Calculated properties

Q: What does SCAN give for PdAu3Ga6 (P3m1) (at 16 GPa)?
A: The calculated electronic band gap is 0.00 eV.

Q: What does HSEsol give for URh2Si2 (I4/mmm)?
A: The calculated electronic band gap is 0.00 eV.

Q: What does HSE06 give for Al4PAsBiSb (Pm)?
A: The calculated electronic band gap is 0.72 eV.

Task: estimate the HSE06 result for CuUP2 (I4/mmm) (+3% (001) biaxial strain).
Answer: calculated electronic band gap 0.00 eV

Q: What does PBE0 give for CClF3 (Cmc21) (pressurized to 4 GPa)?
A: The calculated electronic band gap is 9.58 eV.

Task: estimate the PBEsol result for PtRhMnTa (Pmmm) (magnetic configuration: parallel).
Answer: calculated electronic band gap 0.00 eV

Q: What does PBEsol+DMFT give for Al4Co5Fe (P4/mmm) (pressurized to 20 GPa)?
A: The calculated electronic band gap is 0.00 eV.

Task: estimate the HSE06 result for WTl6O12 (R-3) ([11-20], [0001] shear strain component = +4.5%).
Answer: calculated electronic band gap 1.35 eV

Task: estimate the WC result for Sc2AgZn (Cmcm).
Answer: calculated electronic band gap 0.00 eV

Q: What does HSE06@PBE give for GaB3N4 (Imm2) (pressurized to 4 GPa)?
A: The calculated electronic band gap is 2.49 eV.

Q: What does PBEsol give for NbNi2 (Fd-3m)?
A: The calculated electronic band gap is 0.00 eV.

Q: What does r2SCAN0 give for Ru2As2TeSe (P-1) (pressurized to 4 GPa)?
A: The calculated electronic band gap is 2.53 eV.

Q: What does DD-RSH-CAM give for Ca2Si3O8 (C2/m)?
A: The calculated electronic band gap is 8.31 eV.

Q: What does GW (G0W0 from PBEsol) give for MgZn2O3 (I-4m2)?
A: The calculated electronic band gap is 2.99 eV.
In experiments on MgZn2O3 (alloy, P63mc), the band gap is 3.99 eV (film, optical transmission).

Q: What does HSEsol give for TlHgCsCl6 (P312) (+1% axial strain in the [11-20] direction)?
A: The calculated electronic band gap is 3.29 eV.

Task: estimate the HSE06 result for WMo2Nb3C2N4 (Cm).
Answer: calculated electronic band gap 0.00 eV